formula & symmetry & case & experiment & functional & remark & result \\
\hline
Zn2Sc3AlO8 & R-3m & biaxially strained by -1% in the (0001) plane & - & PET-MAD-S 1.6 (machine-learned potential) & - & V/N 11.1 Å^3/atom \\
Li2CdPb & Fm-3m & - & - & DFT-LDA & doubtful & avg. Fermi velocity vF 10.61 10⁵ m/s \\
W2Mo & Cmme & - & - & SCAN & - & density of states N(E) averaged over approximately EF ± 0.2 eV 0.465 states/eV per atom \\
WMoSe4 & Cc & - & WMoSe4 (alloy, P63/mmc): smallest direct gap = 1.6 eV (80 K, reflectance) & PBE0@PBE & - & calculated lowest direct bandgap 2.219 eV \\
Ag5CuSn2 & Pm & biaxially strained by +1.6% in the (001) plane & - & GGA-PBE & - & density of states N(E) averaged over approximately EF ± 0.2 eV 0.286 states/eV per atom \\
LuCdSn & F-43m & - & - & GGA-PBEsol & - & min. optical phonon freq. at Γ (imag. as negative) 108.7 cm⁻¹ \\
Mn2AuGe & P4/mmm & - & - & GGA-PBE & - & ρ 10.05 g/cm^3; average nearest-neighbor distance ⟨dNN⟩ 2.716 Å; a-axis lattice constant 3.244 Å; unit cell dimension c 5.957 Å; mean Ge-site bond distance (CN = 10) 2.754 Å \\
hexagonal GaP & - & - & GaP (wurtzite, P63mc): band gap = 2.13 eV (nanostructure, 4 K) & PBE0 & - & calculated electronic band gap 2.78 eV \\
GeSi3 & P3m1 & biaxially strained by +1% in the (10-10) plane & - & Tersoff (force field) & - & V/N 20.9 Å^3/atom \\
IrCu2 & P-3m1 & - & - & PET-OMat-S (machine-learned potential) & - & bulk modulus B0 202 GPa \\
VFeP & F-43m & - & - & GGA-PBEsol & - & ΔHf -0.79 eV atom⁻¹ \\
Y2O3 & R-3c & in the unit cell of In2O3 & unstrained Y2O3 (Ia-3): band gap = 5.6 eV (approximate value) & mBJ & - & calculated electronic band gap 6.24 eV \\
PtAl3 & P4/mmm & in the unit cell of CuAl3 & - & GGA-PBEsol & doubtful & avg. Fermi velocity vF 8.002 10⁵ m/s \\
FeCr2S2Se2 & C2/m & biaxially strained by +1.6% in the (001) plane & - & MACE-MPA-0 (machine-learned potential) & - & strain-induced change in total energy 2.662 meV/atom; average in-plane normal stress (+ tensile, − compressive) 1.497 GPa \\
GdFe6Ga2Al4 & Immm & - & - & PBE+U & - & ΔHf -0.35 eV atom⁻¹ \\
TaNbMoP3 & Amm2 & ε_[100] = +2%, uniaxial & - & r²SCAN+rVV10 & - & density of states N(E) averaged over approximately EF ± 0.4 eV 0.353 states/eV per atom \\
Hf2Nb3 & Fmmm & - & - & GGA-PBE & - & maximum first-shell bond length around niobium 3.476 Å \\
ThPt2Ge2 & P4/nmm & - & - & PET-OMat-S (machine-learned potential) & - & V/N 19.4 Å^3/atom \\
AgCuCl2 & P3m1 & at 2 GPa & - & GGA-PBE & - & V/N 22.0 Å^3/atom \\
Y2Zr3Al3 & Amm2 & biaxially strained by -1% in the (010) plane & - & GGA-PBE & - & maximum first-shell bond length around aluminum 3.347 Å; ε⊥ (normal to the (010) plane) 1.326 % \\
Pb2HfTiO6 & P4/mmm & - & - & GGA-PBEsol & - & me* 0.73 m₀ \\
Mg3PAs & Cmme & uniaxially strained by +2.4% along [001], zero transverse strain & - & PET-OMAD-S+D3(BJ) (machine-learned potential) & - & strain-induced change in total energy 4.131 meV/atom; tension-positive uniaxial stress 2.525 GPa \\
CsCo2F5 & Imma & - & - & r²SCAN & - & maximum local spin moment 2.750 μB \\
rhombohedral BiFeO3 & - & under biaxial strain of -2.25% in the (0001) plane, other dimensions fixed & - & MACE-MPA-0 (machine-learned potential) & - & strain-induced change in total energy 13.56 meV/atom; average in-plane normal stress (+ tensile, − compressive) -7.490 GPa \\
CdHg4S5 & I-4m2 & - & - & GGA-PBEsol & - & polycrystalline shear modulus in the Voigt-Reuss-Hill approximation 16.05 GPa; Young's modulus E in the Hill approximation 44.23 GPa; c11 88.43 GPa; c12 38.90 GPa; c13 54.71 GPa; c33 71.03 GPa \\
In3GaTe2Se2 & F222 & - & - & r²SCAN & - & maximum first-shell bond length around gallium 3.541 Å \\
MgIn2HfO6 & P-3m1 & ε_[11-20] = +0.75%, uniaxial & - & r²SCAN+D3(BJ)-ATM & - & me* 0.33 m₀ \\
GaSe & P6_3/mmc & wurtzite-type initial configuration & - & DFT-LDA & - & density of states N(E) averaged over approximately EF ± 0.2 eV 0.365 states/eV per atom; E − E(R3m) 226.2 meV/atom \\
GaAlS3 & C2/m & - & - & MACE-MPA-0+D3(BJ) (machine-learned potential) & without LO-TO splitting & maximum zone-center phonon frequency (no LO-TO splitting) 387 cm⁻¹ \\
MgZn3O4 & P3m1 & +1% biaxial strain in the (0001) plane, other dimensions held & - & DFT-LDA & - & strain-induced change in total energy 2.504 meV/atom; average in-plane normal stress (+ tensile, − compressive) 3.394 GPa \\
SnSiO4 & Cmmm & +1% uniaxial strain along [100] & - & r²SCAN & - & V/N 9.9 Å^3/atom \\
AuNi2Sn & Fm-3m & - & - & SevenNet-l3i5 (machine-learned potential) & - & ΔHf -0.11 eV atom⁻¹ \\